First-principles data

| compound | space group | case | functional | remark | result | experiment |
|---|---|---|---|---|---|---|
| zinc-blende aluminum monophosphide | - | - | PBEsol | - | static dielectric constant 11 | static permittivity = 9.8 (300 K) |
| FeNiB2 (010) surface | No. 38 | 4.3 Å film | PBEsol | - | work function 4.9 eV | - |
| NbCoPb (110) surface | No. 216 | 10.6 Å film | LDA | - | ionization potential 4.5 eV | - |
| IrCo | No. 194 | - | PBE | not the ground state | density of states within about 0.2 eV of the Fermi level 1.401 states/eV per atom; mean Fermi velocity 3.132 10⁵ m/s; spin polarisation near the Fermi level -14.57 %; largest spin moment on one atom 1.530 μB | - |
| rhombohedral germanium(II) telluride (11-20) surface | - | 10.4 Å film | HSE06@PBE | - | calculated smallest direct gap 0.926 eV | - |
| In2PAs | P3m1 | (11-20) surface, 8.4 Å film | PBE | - | electron affinity 3.7 eV | - |
| In2Ga3AlN6 | No. 156 | neutral point defect Vac_N (site 3 of 6), 48-atom cell | optB88-vdW | - | calculated gap between filled and empty levels 0.000 eV | - |
| Heusler FeCo2In | Fm-3m | (110) surface, 8.3 Å film | PBE | - | density of states within about 0.2 eV of the Fermi level 0.880 states/eV per atom; spin polarisation near the Fermi level -39.42 %; largest spin moment on one atom 2.704 μB | - |
| Au2CdHfSn2 | No. 160 | - | PBE | - | density of states within about 0.2 eV of the Fermi level 0.242 states/eV per atom | - |
| BaAgAs | P63/mmc | - | r2SCAN | - | volume 28 Å³/atom | volume = 27.32 Å³/atom (diffraction) |
| fergusonite yttrium orthoniobate (110) surface | No. 15 | 14.4 Å film | HSE06@PBE | - | ionization potential 6.7 eV | - |
| Y2AsBr3 | No. 123 | point defect Se_As, 1 in 4 | LDA | - | substitution energy -1.8 eV | - |
| Ag (metallic silver) | - | - | MEAM (force field) | - | volume 17 Å³/atom | volume = 16.87 Å³/atom (diffraction) |
| t-hafnium(IV) oxide (100) surface | - | 7.1 Å film | PBEsol | - | mean distance to the nearest neighbour 2.000 Å; distance between the film's outermost nuclei 5.630 Å; shortest distance between two atoms 1.983 Å | - |
| Pd2BiSb | P-6m2 | - | PBE | - | lattice constant a 4.215 Å; lattice constant c 5.778 Å | - |
| β-gallium sesquioxide (100) surface | No. 12 | 12.1 Å film | PBE | - | ionization potential 7.0 eV | - |